Within r2SCAN, Cu2BeSnTe4 (I-42m) is found to have a theoretical bandgap of 0.00 eV. AlZnAsSe (R3m) was studied in evGW0, where its theoretical bandgap equals 2.88 eV. SrLiSb (Pnma) was studied in r2SCAN+rVV10, where its theoretical bandgap equals 0.99 eV. MoMnSr2O6 (I4/mmm) was studied in HSE06, where its theoretical bandgap equals 0.27 eV. Within HSE06, GaTa4Te6Se2 (Imm2) is found to have a theoretical bandgap of 0.59 eV. FeAg2GeSe4 (Pmn21) was studied in HSE06, where its theoretical bandgap equals 1.31 eV. Within HSE06, HfCa6S8 (Fm-3m) is found to have a theoretical bandgap of 3.30 eV. Cs2ZnTiS4 (Fddd) was studied in HSEsol, where its theoretical bandgap equals 3.51 eV. Within r2SCAN+rVV10, AlFe2Nd (Pmma) (remark: 4f levels left out) is found to have a theoretical bandgap of 0.00 eV. Bi2NdO4Cl (P4/mmm) was studied in HSE06 (remark: 4f levels left out), where its theoretical bandgap equals 2.25 eV. Mg2GeSiN4 (Pc) was studied in HSE06, where its theoretical bandgap equals 4.89 eV. Within HSE06, Mo2FeTlO8 (P-3m1) is found to have a theoretical bandgap of 3.91 eV. SnGa5Sb3Te (P1) was studied in HSE06, where its theoretical bandgap equals 0.76 eV. Within HSE06, Si2TeS2 (Cc) is found to have a theoretical bandgap of 2.22 eV. SnGaAgS4 (I-4) was studied in r2SCANh, where its theoretical bandgap equals 2.58 eV. TaLi7O6 (P1) was studied in r2SCAN, where its theoretical bandgap equals 5.07 eV. InAlO3 (P63/mmc) was studied in DD-r2SCANH with spin-orbit coupling, where its theoretical bandgap equals 5.44 eV. stannite copper magnesium tin sulfide was studied in r2SCAN+rVV10, where its theoretical bandgap equals 0.62 eV. When it is measured, the band gap is 1.6 eV. Ge4Se3S (Pmn21) was studied in HSE06, where its theoretical bandgap equals 1.07 eV. As measured, GeS0.25Se0.75 (alloy, Pnma) has a band gap of 1.27 eV (nanostructure, diffuse reflectance). YTlTe2 (R-3m) was studied in HSE06, where its theoretical bandgap equals 1.01 eV. Na2DyCl5 (Pnma) was studied in HSE06 (remark: 4f levels left out), where its theoretical bandgap equals 6.07 eV. Within evGW0, MoZn3N4 (Pmn21) is found to have a theoretical bandgap of 3.55 eV. Tl2CdGeTe4 (I-42m) was studied in r2SCAN+rVV10, where its theoretical bandgap equals 0.46 eV. NaLa2OsO6 (P21/c) was studied in HSE06, where its theoretical bandgap equals 2.58 eV. Within HSE06, PbSn3Se4 (Pm) is found to have a theoretical bandgap of 1.02 eV. rutile GeO2 (P42/mnm) (start: r²SCAN) was studied in GW (G₀W₀@r2SCAN), where its theoretical bandgap equals 4.40 eV. Experimentally, it has a band gap of 4.68 eV (rutile). Within HSE06, wolframite nickel tungstate is found to have a theoretical bandgap of 3.95 eV. As measured, it has a band gap of 2.97 eV (wolframite). Within HSE06, MnCa5O6 (C2/m) is found to have a theoretical bandgap of 4.41 eV. Within HSE06, AlNd3Se6 (Cmc21) (remark: 4f levels left out) is found to have a theoretical bandgap of 2.46 eV. AgGeSiP3 (Cm) was studied in r2SCAN+rVV10, where its theoretical bandgap equals 0.00 eV. Within DD-r2SCANH with spin-orbit coupling, InNaSi2O6 pyroxene is found to have a theoretical bandgap of 7.78 eV. Ga2Se3 (R-3m) was studied in HSE06+D3, where its theoretical bandgap equals 0.00 eV. Experiment gives Ga2Se3 (phase not stated) a band gap of 1.9 eV.